Simulation summary

When LiScAuAl in No. 216 is calculated with PET-OMat-S (machine-learned potential), the volume is 17 Å³/atom. We ran PBEsol on BaZrO$_{3}$ in No. 140 (+1.5% biaxial strain in the (001) plane) and found that its lattice constant a is 5.986 Å, its lattice constant c is 8.312 Å, its density is 6.168 g/cm³, its mean distance to the nearest neighbour is 2.258 Å, its shortest distance from Zr to its first shell of neighbours is 2.078 Å and its longest distance from Zr to its first shell of neighbours is 2.118 Å. Experimentally, unstrained BaZrO3 (cubic perovskite, Pm-3m) has a density of 6.24 g/cm³. We ran PBEsol on L12 FePt$_{3}$ in No. 221 (+1.5% uniaxial strain along [110]) (remark: not the ground state) and found that its volume is 14 Å³/atom. In the lab, unstrained FePt3 (Pm-3m) shows a volume of 14.42 Å³/atom (diffraction). When SnIrF$_{6}$ in No. 148 is calculated with r²SCAN, the density of states within about 0.2 eV of the Fermi level is 0.559 states/eV per atom, the shear modulus (Hill average) is 15.95 GPa, the Young's modulus (Hill average) is 40.59 GPa, the elastic constant C11 is 42.56 GPa, the elastic constant C12 is 11.75 GPa and the elastic constant C13 is 30.13 GPa. We ran PBEsol on Cd$_{3}$In$_{3}$P$_{3}$Se$_{2}$S in No. 8 (at 1 GPa) (remark: without LO-TO splitting) and found that its top optical phonon is 346 cm-1. We ran LDA on alpha-GeTe in R3m (+1% uniaxial strain along [11-20]) and found that its calculated band gap is 0.4 eV. As measured, unstrained GeTe (R3m) has an optical gap of 0.8 eV (crystalline, approximate absorption edge, probably Burstein-shifted above the true gap). When Mg3BN3 in P4/mmm (+1.6% biaxial strain in the (001) plane) is calculated with optB88-vdW, the volume is 11 Å³/atom. In experiments on unstrained Mg3BN3 (P63/mmc), the volume is 12.46 Å³/atom (diffraction). When MoRh$_{2}$Zn in No. 47 is calculated with HSE06 (remark: without LO-TO splitting), the top optical phonon is 255 cm-1. When KNbO3 in Amm2 (+0.8% biaxial strain in the (010) plane) is calculated with DD-r2SCANH, the calculated smallest direct gap is 5.015 eV. When CaLaPt$_{4}$ in No. 12 is calculated with HSE06, the density of states within about 0.4 eV of the Fermi level is 0.530 states/eV per atom. We ran PET-OMat-S (machine-learned potential) on InAlO$_{3}$ in No. 160 (at 3 GPa) and found that its volume is 11 Å³/atom. When RaSnCl5F in Cm is calculated with r²SCAN (remark: doubtful: the cell and its end members may not have kept one structure), the energy of mixing from RaSnF6 and RaSnCl6 in the R-3 structure is 3.507 meV/atom.